CdSr2AsSb (space group Cmc21) | HSE | a-axis lattice constant: 4.588 Å | length of lattice vector b: 17.13 Å | lattice parameter c: 8.035 Å | density: 5.095 g/cm³ | mean nearest-neighbour (NN) spacing: 2.932 Å
ordered Ga0.4Al0.6N (space group I4/mmm) | r²SCAN | a-axis lattice constant: 2.910 Å | lattice parameter c: 20.60 Å | density: 5.529 g/cm³ | mean nearest-neighbour (NN) spacing: 2.036 Å | shortest Ga–X distance (X in the first shell): 2.058 Å | maximum distance from Ga to its first-shell neighbors: 2.081 Å
AgGa2AsTe2 (space group I-4m2) | r²SCAN | a-axis lattice constant: 4.194 Å | lattice parameter c: 19.02 Å | density: 5.731 g/cm³ | mean nearest-neighbour (NN) spacing: 2.589 Å
LaRb3Cl6 (space group C2/m) | r²SCAN | a-axis lattice constant: 13.66 Å | length of lattice vector b: 8.031 Å | lattice parameter c: 8.148 Å | density: 2.703 g/cm³ | mean nearest-neighbour (NN) spacing: 2.934 Å | interaxial angle β in the conventional cell: 123.3 deg
WTiSe3Te (space group P3m1), -3% biaxial strain in the (0001) plane | rVV10 | a-axis lattice constant: 3.358 Å | lattice parameter c: 27.32 Å | density: 7.419 g/cm³ | mean nearest-neighbour (NN) spacing: 2.626 Å | shortest Te–X distance (X in the first shell): 2.795 Å | maximum distance from Te to its first-shell neighbors: 2.803 Å
ZnPbO2 (space group Pnma), at 8 GPa | r²SCAN | a-axis lattice constant: 5.815 Å | length of lattice vector b: 3.410 Å | lattice parameter c: 10.90 Å | density: 9.364 g/cm³ | mean nearest-neighbour (NN) spacing: 2.033 Å
AgCuHgSnTe4 (space group I-4), at 8 GPa | r²SCAN | a-axis lattice constant: 6.151 Å | lattice parameter c: 11.91 Å | density: 7.375 g/cm³ | mean nearest-neighbour (NN) spacing: 2.549 Å | shortest Ag–X distance (X in the first shell): 2.655 Å | maximum distance from Ag to its first-shell neighbors: 2.655 Å
Ga2HgSe2 (space group C2/m) | GGA-PBEsol | a-axis lattice constant: 6.466 Å | length of lattice vector b: 3.738 Å | lattice parameter c: 11.08 Å | density: 6.294 g/cm³ | mean nearest-neighbour (NN) spacing: 2.700 Å | mean bond length at the Ga site for 4-fold coordination: 2.451 Å
SnTi3 (space group Pm-3m) | r²SCAN | a-axis lattice constant: 4.154 Å | density: 6.075 g/cm³ | mean nearest-neighbour (NN) spacing: 2.938 Å | shortest Ti–X distance (X in the first shell): 2.938 Å | maximum distance from Ti to its first-shell neighbors: 2.938 Å; vs lab value: SnTi3 (P63/mmc): density 6 g/cm³
Ti3MgC (space group Pm-3m) | r²SCAN | a-axis lattice constant: 4.247 Å | density: 3.901 g/cm³ | mean nearest-neighbour (NN) spacing: 2.299 Å
Ni3In2Se2 (space group R-3m) | r²SCAN | a-axis lattice constant: 5.417 Å | lattice parameter c: 14.16 Å | density: 7.801 g/cm³ | mean nearest-neighbour (NN) spacing: 2.411 Å | shortest Ni–X distance (X in the first shell): 2.267 Å | maximum distance from Ni to its first-shell neighbors: 2.267 Å; vs lab value: a = 5.43, c = 14.24 Å (295 K, powder XRD)
BiSnCu (space group P63mc), at 1 GPa | r²SCAN | a-axis lattice constant: 4.317 Å | lattice parameter c: 9.033 Å | density: 8.911 g/cm³ | mean nearest-neighbour (NN) spacing: 2.701 Å | shortest Cu–X distance (X in the first shell): 2.645 Å | maximum distance from Cu to its first-shell neighbors: 3.212 Å
ordered Ga0.4Al0.6P (space group R3m) | r²SCAN | a-axis lattice constant: 3.867 Å | lattice parameter c: 47.35 Å | density: 3.049 g/cm³ | mean nearest-neighbour (NN) spacing: 2.366 Å | shortest Ga–X distance (X in the first shell): 2.359 Å | maximum distance from Ga to its first-shell neighbors: 2.368 Å
In (space group I4/mmm), -0.8% uniaxial strain along [110] | r²SCAN | a-axis lattice constant: 3.199 Å | lattice parameter c: 5.117 Å | density: 7.281 g/cm³ | mean nearest-neighbour (NN) spacing: 3.199 Å | shortest In–X distance (X in the first shell): 3.199 Å | maximum distance from In to its first-shell neighbors: 3.423 Å; vs lab value: unstrained In (distorted ccp, I4/mmm): density 7.31 g/cm³; unstrained In (tetragonal, I4/mmm): a = 3.25, c = 4.95 Å
RhIrW2 (space group Cmmm) | r²SCAN | a-axis lattice constant: 5.503 Å | length of lattice vector b: 7.822 Å | lattice parameter c: 2.757 Å | density: 18.55 g/cm³ | mean nearest-neighbour (NN) spacing: 2.752 Å
ordered In0.25Al0.75P0.75Sb0.25 (space group Pmm2), -3% biaxial strain in the (001) plane | HSE | a-axis lattice constant: 3.942 Å | length of lattice vector b: 3.943 Å | lattice parameter c: 11.84 Å | density: 3.704 g/cm³ | mean nearest-neighbour (NN) spacing: 2.422 Å | shortest Sb–X distance (X in the first shell): 2.586 Å
NbF2Cl2 (space group P2/c), at 4.5 GPa | r2SCAN+D3(BJ) | a-axis lattice constant: 4.447 Å | length of lattice vector b: 7.774 Å | lattice parameter c: 4.958 Å | density: 3.911 g/cm³ | mean nearest-neighbour (NN) spacing: 2.090 Å | mean bond length between the Nb site and its 2 nearest neighbours: 1.979 Å
CdS (space group R3m) | r²SCAN | a-axis lattice constant: 4.162 Å | lattice parameter c: 50.77 Å | density: 4.723 g/cm³ | mean nearest-neighbour (NN) spacing: 2.544 Å; vs lab value: CdS (hexagonal, P63mc): density 4.83 g/cm³ (293 K)
TaBiO4 (space group Cm) | r²SCAN | a-axis lattice constant: 11.80 Å | length of lattice vector b: 3.921 Å | lattice parameter c: 3.974 Å | density: 8.224 g/cm³ | mean nearest-neighbour (NN) spacing: 1.965 Å | interaxial angle β in the conventional cell: 94.67 deg; vs lab value: TaBiO4 (phase not stated): density 9.149 g/cm³ (from XRD lattice parameters)
BiYO4 (space group P2/c) | r²SCAN | a-axis lattice constant: 5.253 Å | length of lattice vector b: 5.510 Å | lattice parameter c: 5.468 Å | density: 7.617 g/cm³ | mean nearest-neighbour (NN) spacing: 2.091 Å | interaxial angle β in the conventional cell: 94.50 deg
ordered Ba0.5Ca0.5As (space group P-6m2), +2% uniaxial strain along [1-100] | HSE | a-axis lattice constant: 4.843 Å | lattice parameter c: 6.348 Å | density: 4.272 g/cm³ | mean nearest-neighbour (NN) spacing: 2.863 Å | shortest As–X distance (X in the first shell): 2.526 Å | maximum distance from As to its first-shell neighbors: 2.526 Å
TiMoRu6 (space group P4/mmm) | GGA-PBEsol | a-axis lattice constant: 3.813 Å | lattice parameter c: 7.598 Å | density: 11.28 g/cm³ | mean nearest-neighbour (NN) spacing: 2.681 Å
AlAuTe2 (space group I-42d) | HSE | a-axis lattice constant: 6.262 Å | lattice parameter c: 12.23 Å | density: 6.634 g/cm³ | mean nearest-neighbour (NN) spacing: 2.665 Å
Cu2SrSi2 (space group Fmmm) | GGA-PBEsol (remark: doubtful: the k-mesh, or the interpolation on it, may be too coarse) | a-axis lattice constant: 5.853 Å | length of lattice vector b: 5.866 Å